Computed values

[PBE0@PBE] Rb4GeS4 (P-43m): calculated band gap = 4.10 eV
[DFT-PBEsol] Si3CGe2(11-20) slab (P3m1), 9.1 Å film: calculated band gap = 0.00 eV
[HSE06@PBE] monoclinic ZrO2(010) slab (P21/c), 10.5 Å film: calculated band gap = 3.52 eV [experimental value: bulk ZrO2 (P21/c): band gap = 5.5 eV]
[DFT-r2SCAN] PdNiGaAs(010) slab (Pmn21), 16.9 Å film: calculated band gap = 0.00 eV
[RPBE] CoNiGeSi (Pmc21): calculated band gap = 0.00 eV
[PBE+D3(BJ)] ZnTe: calculated band gap = 1.09 eV [experimental value: band gap = 2.2 eV (cubic, 298 K)]
[DFT-r2SCAN] PrHg2 (P6/mmm) (remark: not the ground state): calculated band gap = 0.00 eV
[DFT (LDA)] AuTlI4 (P21/c), free-standing 2D crystal, 2 layers: calculated band gap = 0.26 eV
[LAK] Al5InP4As2 (Cm): calculated band gap = 2.36 eV
[HSE06@PBE] brucite-type H2CdO2, free-standing 2D crystal, 3 layers: calculated band gap = 3.45 eV [experimental value: H2CdO2 (P-3m1): band gap = 4.45 eV (nanostructure, 40 nm, optical absorption)]
[r2SCAN+D3(BJ)-ATM] HfSiO4(010) slab (Cmmm), 9.8 Å film: calculated band gap = 1.60 eV [experimental value: bulk HfSiO4 (amorphous): band gap = 6.0 eV]
[DFT-r2SCAN] Pb3Sn2S5 (C2/m): calculated band gap = 0.17 eV
[HSE06@PBE] Al2GaB3N3P3 (P-62m): calculated band gap = 0.52 eV
[HSE03] LaCuOSe (P4/nmm): calculated band gap = 2.49 eV [experimental value: band gap = 2.8 eV (direct)]
[HSE06@PBE] Ga3AsP2(100) slab (Cmc21), 11.6 Å film: calculated band gap = 2.02 eV
[DFT-PBEsol] CdO(110) slab (Fm-3m), 6.8 Å film: calculated band gap = 0.00 eV [experimental value: bulk CdO (Fm-3m): optical gap = 2.1 eV (mostly optical values, may exceed electronic gap)]